Simulation summary

When C4H9NO2S (P-1) is measured, the volume is 8.78 Å³/atom (135 K, diffraction). Within HSE06+D3, C4H9NO2S (P-1) is found to have a V/N of 8.6 Å³ per atom.
LaHg$_2$Tl (No. 225) was studied in PET-MAD-S 1.6 (machine-learned potential), where its V/N equals 26.1 Å³ per atom.
V$_2$Pt$_2$Se$_5$Te$_3$ (No. 156) was studied in optB88-vdW (remark: doubtful: the average over energy may be far from the value at the Fermi level itself, and can even change the other way), where its DOS near E$_F$ (about ±0.4 eV) equals 0.587 states/eV per atom.
Within HSE12s, BaOsSbO$_6$ (No. 149) is found to have a calculated energy band gap of 2.18 eV.
PtTe (No. 166) (under +1.5% shear between [11$\bar{2}$0] and [1$\bar{1}$00]) was studied in rev-vdW-DF2, where its DOS near E$_F$ (about ±0.2 eV) equals 0.482 states/eV per atom, its mean Fermi speed equals 7.879 10⁵ m/s, its E(ε) − E(0) equals 0.603 meV per atom and its shear stress σ$_s$ equals 0.549 GPa.
Within GGA-PBEsol, CaPb2Te3 (Immm) (-0.5% uniaxial strain along [010]) is found to have an effective mass of electrons of 0.15 m0.
HfTiGe$_2$O$_8$ (No. 82) ((001)-plane biaxial strain: +1.6%) was studied in vdW-DF2, where its V/N equals 10.9 Å³ per atom.
Li2InMnSe4 (P2/m) was studied in PET-OMat-S (machine-learned potential), where its formation enthalpy equals -0.76 eV atom⁻¹.
B2 CaHg was studied in r²SCAN, where its DOS near E$_F$ (about ±0.2 eV) equals 0.524 states/eV per atom, its mean Fermi speed equals 8.715 10⁵ m/s, its VRH shear modulus G equals 23.60 GPa, its Hill-averaged Young's modulus equals 59.63 GPa, its C$_{11}$ equals 63.40 GPa and its C$_{12}$ equals 31.20 GPa.
Experimentally, CuI (F-43m) has a C11 of 45.1 GPa (sphalerite), a C12 of 30.7 GPa (sphalerite) and a C44 of 18.2 GPa (sphalerite). Within GGA-PBEsol, gamma-CuI (F-43m) is found to have a VRH shear modulus G of 15.76 GPa, a Hill-averaged Young's modulus of 42.65 GPa, a C$_{11}$ of 60.61 GPa, a C$_{12}$ of 42.36 GPa and a C$_{44}$ of 22.71 GPa.
Within GGA-PBEsol, Sb$_2$AlNAs$_2$ (No. 164) is found to have a compression modulus of 99 GPa.
Zn6S5Se (R3m) was studied in Stillinger-Weber (force field), where its V/N equals 20.3 Å³ per atom.